Formula & Symmetry & System & Functional & Remark & Result & expt. \\
\hline
ZnHgSTe & I2$_1$2$_1$2$_1$ & uniaxial strain ε = +1.5% along [001] & DD-r²SCANH & - & calculated band gap E$_g$ 1.21 eV & - \\
As4SiS8 & F-43m & - & LDA & - & ⟨ε$_∞$⟩ 11.15; long-wavelength refractive index n$_∞$ averaged over polarisation directions 3.340; optical anisotropy Δn (n$_e$ − n$_o$) 0.000 & - \\
BiZn$_5$Ba$_4$ & C2/m & - & GGA-PBEsol & doubtful: the cell and its end members may not have kept one structure & energy of mixing ΔE$_{mix}$ (reference states: Ba$_2$Zn$_3$ and Ba$_2$Bi$_3$, both in space group Immm) 16.87 meV/atom & - \\
Al$_4$AsSe$_3$ & I4/mmm & - & SevenNet-0 (machine-learned potential) & without LO-TO splitting & maximum zone-center phonon frequency (no LO-TO splitting) 198 1/cm & - \\
Fe$_4$RuTa & F$\bar{4}$3m & - & PBEsol+DMFT & - & maximum long-time d-shell magnetic moment in the paramagnetic phase 1.233 μ_B; largest instantaneous d-shell magnetic moment 2.129 μ_B; quasi-particle mass in units of the bare band mass 2.751 & - \\
CrB-type scandium monosilicide & Cmcm & uniaxial strain ε = -2% along [010] & HISS & - & density of states within about 0.2 eV of the Fermi energy 0.385 states/eV per atom; average Fermi velocity 5.913 10⁵ m/s; total energy per atom referenced to zero strain 5.944 meV/atom; uniaxial stress (tension positive) -5.491 GPa & - \\
CdS & R3m & - & AM05 & - & V/N 25.1 Å^3/atom & CdS (F-43m): volume 24.81 Å³/atom (diffraction) \\
Sc$_2$Ba$_2$O$_5$ & P4/mmm & at p = 9 GPa & HSE & - & calculated lowest direct band-gap energy E$_{dir}$ 3.039 eV & - \\
lanthanum tantalate & I4$_1$/a & (001) in-plane biaxial strain of +3.6% & HSE & - & calculated band gap E$_g$ 6.26 eV & - \\
Zn2HfTiN4 & P2/m & - & HSE & - & highest Γ-point phonon frequency of the simulation cell 706.8 1/cm & - \\
Ge2N2O & Cmc21 & +1% uniaxial strain along [010] & HSE06+BSE & - & refractive index n at 589 nm with electron-hole interaction 2.080 & Ge2N2O (phase not stated): refractive index 1.8 (film, GeO2 layer nitrided by long ammonia anneal) \\
Ga$_4$Zr$_3$Hf & Cm & - & GGA-PBEsol & - & V/N 18.6 Å^3/atom & - \\